Be3CdSTe3 (R3m, No. 160) by HSE → computed band gap Eg 2.43 eV
strontium lead fluoride SrPbF6 (R-3m, No. 166), in the SrGeF6 lattice by GLLB-SC → computed band gap Eg 6.17 eV
WC-type MoP, (11-20)-plane biaxial strain: +3% by DFT-LDA → computed band gap Eg 0.00 eV; vs lab value: unstrained MoP (P-6m2): band gap 0 eV (a metal, no gap)
GaAl6P3As4 (R3m, No. 160) by PBE0 → computed band gap Eg 2.58 eV
strontium lead tin oxide Sr2PbSnO (P4/mmm, No. 123) by HSE → computed band gap Eg 0.00 eV
potassium copper oxide KCuO (I4/mmm, No. 139), (001)-plane biaxial strain: -3% by DD-r2SCANH → computed band gap Eg 3.93 eV
LiNbPtCd intermetallic (F-43m, No. 216) by LC-ωPBE → computed band gap Eg 5.08 eV
K2SnSe3 (P-1), -1.5% biaxial strain in the (001) plane, other dimensions held by HSE → computed band gap Eg 2.64 eV